First-principles data

half-Heusler hafnium nickel tin [No. 216]
functional: vdW-DF2
elastic constant C33: 191 GPa
elastic constant C44: 61.2 GPa
elastic constant C66: 61.2 GPa

lime (calcium oxide)
functional: B3LYP
elastic constant C33: 210 GPa
elastic constant C44: 80.9 GPa
elastic constant C66: 80.9 GPa
observed: C44 = 80.6 GPa (lime, single crystal, 298 K)

celestine (strontium sulfate) [No. 62]
functional: SCAN
elastic constant C33: 137 GPa
elastic constant C44: 23.4 GPa
elastic constant C66: 13.8 GPa

antifluorite magnesium stannide [No. 225]
functional: B3LYP
elastic constant C33: 83.5 GPa
elastic constant C44: 35.9 GPa
elastic constant C66: 35.9 GPa
observed: C44 = 36.6 GPa (300 K)

ScF3 [Pm-3m]
functional: LAK
elastic constant C33: 273 GPa
elastic constant C44: 18.9 GPa
elastic constant C66: 18.9 GPa

epsilon-iron monosilicide
functional: vdW-DF-cx
elastic constant C33: 408 GPa
elastic constant C44: 162 GPa
elastic constant C66: 162 GPa
observed: C44 = 125.2 GPa (single crystal, 300 K)

brucite magnesium hydroxide
functional: revTPSS
elastic constant C33: 53.2 GPa
elastic constant C44: 26.2 GPa
elastic constant C66: 56.7 GPa
observed: C33 = 46.3 GPa (brucite, trigonal, single crystal, 300 K, Brillouin scattering), C44 = 21.7 GPa (brucite, trigonal, single crystal, 300 K, Brillouin scattering)

rock-salt strontium telluride
functional: PBE
elastic constant C33: 75.2 GPa
elastic constant C44: 14.8 GPa
elastic constant C66: 14.8 GPa

B2 TiCo [Pm-3m]
functional: HSEsol
elastic constant C33: 291 GPa
elastic constant C44: 117 GPa
elastic constant C66: 117 GPa
observed: C44 = 68 GPa (rectangular parallelepiped resonance)

Ca4Al6WO16 [I-43m]
functional: rVV10
elastic constant C33: 106 GPa
elastic constant C44: 50.9 GPa
elastic constant C66: 50.9 GPa

rock-salt potassium bromide [No. 225]
functional: PBE
elastic constant C33: 30.4 GPa
elastic constant C44: 5.2 GPa
elastic constant C66: 5.2 GPa
observed: C44 = 5.1 GPa (rock-salt, single crystal, 293 K)

rock-salt AgCl [Fm-3m]
functional: vdW-DF2
elastic constant C33: 50.9 GPa
elastic constant C44: 7.0 GPa
elastic constant C66: 7.0 GPa
observed: C44 = 6.25 GPa (single crystal, 293 K, ultrasonic)

cubic SrTiO3 [Pm-3m]
functional: PBE0
elastic constant C33: 358 GPa
elastic constant C44: 127 GPa
elastic constant C66: 127 GPa
observed: C44 = 123.6 GPa (single crystal, 293 K, ultrasonic)

hcp terbium
functional: vdW-DF-cx
elastic constant C33: 87.2 GPa
elastic constant C44: 22.0 GPa
elastic constant C66: 25.7 GPa
observed: C33 = 74.39 GPa (α, close-packed hexagonal, single crystal, 300 K), C44 = 21.8 GPa (hexagonal, single crystal, 298 K)

hcp yttrium
functional: r²SCAN0
elastic constant C33: 105 GPa
elastic constant C44: 31.0 GPa
elastic constant C66: 32.3 GPa
observed: C33 = 79.8 GPa (hexagonal, single crystal, 75 K), C44 = 24.31 GPa, C66 = 24.7 GPa (hcp, 300 K)

chalcopyrite copper gallium diselenide
functional: AM05
elastic constant C33: 94.2 GPa
elastic constant C44: 42.5 GPa
elastic constant C66: 42.9 GPa

η-carbide-type Ti₄Ni₂O
functional: AM05
elastic constant C33: 278 GPa
elastic constant C44: 77.7 GPa
elastic constant C66: 77.7 GPa

rock-salt tin telluride
functional: BEEF-vdW
elastic constant C33: 104 GPa
elastic constant C44: 15.8 GPa
elastic constant C66: 15.8 GPa
observed: C44 = 11.72 GPa (298 K)

rock-salt barium oxide
functional: r²SCAN+D4
elastic constant C33: 135 GPa
elastic constant C44: 34.4 GPa
elastic constant C66: 34.4 GPa
observed: C44 = 34 GPa (single crystal, single-crystal ultrasonics)

BaMn2P2 [I4/mmm]
functional: r2SCAN
elastic constant C33: 92.3 GPa

rock-salt ytterbium monosulfide
functional: BLYP
elastic constant C33: 131 GPa
elastic constant C44: 36.4 GPa
elastic constant C66: 36.4 GPa

rutile FeF2 [P42/mnm]
functional: r²SCAN+D3
remark: D3 may have made this false
elastic constant C33: 188 GPa
elastic constant C44: 36.3 GPa
elastic constant C66: 83.7 GPa
observed: C33 = 184 GPa (1.5 K)

monoclinic hexavanadium tridecaoxide [No. 12]
functional: PBE
elastic constant C33: 198 GPa
elastic constant C44: 59.5 GPa
elastic constant C66: 52.8 GPa

dolomite CaMg(CO3)2 [R-3]
functional: r2SCAN
elastic constant C33: 118 GPa
elastic constant C44: 42.8 GPa
elastic constant C66: 72.3 GPa
observed: C33 = 112.8 GPa (ultrasonic), C44 = 39.8 GPa (ultrasonic)

rutile-type zinc fluoride
functional: optB86b-vdW
elastic constant C33: 190 GPa
elastic constant C44: 34.1 GPa
elastic constant C66: 79.9 GPa
observed: C33 = 192.2 GPa, C44 = 39.5 GPa, C66 = 80.7 GPa

zinc-blende InP [F-43m]
functional: rVV10
elastic constant C33: 84.4 GPa
elastic constant C44: 39.4 GPa
elastic constant C66: 39.4 GPa
observed: C44 = 46 GPa (single crystal, 298 K)

RbTi2(PO4)3 [R-3c]
functional: vdW-DF2
elastic constant C33: 211 GPa
elastic constant C44: 74.8 GPa
elastic constant C66: 47.2 GPa

cubic zirconium nitride
functional: PBE+D3
elastic constant C33: 578 GPa
elastic constant C44: 120 GPa
elastic constant C66: 120 GPa
observed: C44 = 138 GPa (rock salt)

rhombohedral lanthanum aluminate [No. 167]
functional: LAK
elastic constant C33: 428 GPa
elastic constant C44: 118 GPa
elastic constant C66: 125 GPa
observed: C33 = 411 GPa (Brillouin scattering and ultrasound), C44 = 121 GPa (Brillouin scattering and ultrasound), C66 = 93 GPa (Brillouin scattering and ultrasound)

hexagonal Al1 C3 Nb4 [No. 194]
functional: vdW-DF2
elastic constant C33: 305 GPa
elastic constant C44: 139 GPa
elastic constant C66: 130 GPa

ErVO4 [I41/amd]
functional: r²SCAN0
elastic constant C33: 358 GPa
elastic constant C44: 55.5 GPa
elastic constant C66: 21.7 GPa
observed: C33 = 313 GPa (Brillouin scattering), C44 = 50.1 GPa (Brillouin scattering), C66 = 17.7 GPa (Brillouin scattering)

hcp magnesium [No. 194]
functional: vdW-DF-cx
elastic constant C33: 62.1 GPa
elastic constant C44: 17.9 GPa
elastic constant C66: 16.6 GPa
observed: C33 = 61.7 GPa (single crystal, 298 K, adiabatic, ultrasonic pulse), C44 = 16.4 GPa (hcp, single crystal, 300 K), C66 = 16.9 GPa (hexagonal, single crystal, 298 K)